Compound; Space group; System; measured; Theory; Remark; Result
VSnS2Se2; -; sheet; -; DFT (PBE); -; "mean distance to the nearest neighbour 2.483 Å; height between the outermost atoms 3.257 Å; lattice constant a 3.472 Å; lattice constant b 6.512 Å; mean distance from the V site to its 6 nearest neighbours 2.447 Å"
Co8MoNb2Ti; P-4m2; -2% biaxial strain in the (100) plane; -; DFT (r2SCAN); doubtful; "density of states within about 0.4 eV of the Fermi level 1.080 states/eV per atom; spin polarisation near the Fermi level -19.35 %; largest spin moment on one atom 1.747 μB"
In2ScLuN4; Cm; -; -; PET-OMAD-S (machine-learned potential); without LO-TO splitting; highest zone-center phonon frequency 557 cm-1
WVN2; P-3m1; -; -; PET-OMat-S (machine-learned potential); -; volume 9.5 Å³/atom
SnMnSe3; R3; -; -; DFT (PBEsol); -; "density of states within about 0.2 eV of the Fermi level 0.409 states/eV per atom; spin polarisation near the Fermi level 10.43 %; largest spin moment on one atom 3.878 μB"
AuPb4; Fd-3m; -; -; SevenNet-l3i5 (machine-learned potential); -; formation energy 0.20 eV/atom
SnMg4SiO8; P3m1; +1.5% uniaxial strain along [0001]; -; DFT (PBEsol); -; calculated band gap 2.84 eV
PbSnSi2Ge4; Fmm2; -1.5% biaxial strain in the (001) plane; -; PET-MAD-S 1.6 (machine-learned potential); -; "energy relative to the unstrained cell 3.580 meV/atom; mean in-plane stress, positive in tension -1.491 GPa"
face-centered cubic silver; -; -; volume = 17.05 Å³/atom (293 K, diffraction); DFT (PBE); -; volume 17.8 Å³/atom
magnesium iodide; -; 2D sheet; -; PET-OMat-S (machine-learned potential); without LO-TO splitting; highest zone-center phonon frequency 303 cm-1
RuCoAl2; I4/mmm; +2% uniaxial strain along [100], other dimensions held; -; DFT (PBEsol); -; "energy relative to the unstrained cell 5.335 meV/atom; uniaxial stress, positive in tension 7.019 GPa"
Mo4S6SeTe; P3m1; -; -; rev-vdW-DF2; doubtful: the gap is so narrow that the bands may be inverted; hole mass (harmonic mean over directions) 1.073 m_e
NbNiGe2Si2; C2; -; -; DFT (r2SCAN); -; density of states within about 0.2 eV of the Fermi level 0.673 states/eV per atom
ordered Ge0.5Si0.5O2; Imm2; -; -; TPSS; -; calculated smallest direct gap 3.904 eV
CoRuBr6; P-31m; -; -; r2SCAN+rVV10; -; net magnetic moment 0.57 μB/atom
AlN; Fm-3m; +0.8% biaxial strain in the (111) plane; AlN (F-43m): highest zone-centre phonon = 646 cm⁻¹ (film, infrared spectroscopic ellipsometry); MEAM (force field); without LO-TO splitting; highest zone-center phonon frequency 431 cm-1